Calculated properties

When NaClO3 (P213) is measured, the formation enthalpy is -365.8 kJ/mol (298 K). Within GGA-PBE, NaClO3 (P213) is found to have a formation energy of -0.66 eV per atom. Within GGA-PBE, Ru3Sn7 (Im-3m) is found to have a formation energy of -0.18 eV per atom. chalcopyrite magnesium silicon diphosphide was studied in revPBE, where its formation energy equals -0.44 eV per atom. In the lab, BP (F-43m) shows a formation enthalpy of -115 kJ/mol (give or take 0.024, from β-rhombohedral boron and white phosphorus, at 298 K, by fluorine combustion calorimetry). c-boron monophosphide was studied in r2SCAN+rVV10, where its formation energy equals -0.49 eV per atom. When Ca3WO6 (P21/c) is measured, the formation enthalpy is -3.0399 eV/atom (298 K). Within SCAN, Ca3WO6 (P21/c) is found to have a formation energy of -3.06 eV per atom. In the lab, KTaO3 (Pm-3m) shows a formation enthalpy of -1408 kJ/mol (perovskite, powder, calorimetry). Within GGA-PBE, cubic perovskite potassium metatantalate is found to have a formation energy of -2.66 eV per atom. sulvanite (Cu3VS4) was studied in BEEF-vdW, where its formation energy equals -0.60 eV per atom. barium orthovanadate (Ba3V2O8) (R-3m) was studied in r2SCAN meta-GGA, where its formation energy equals -3.15 eV per atom.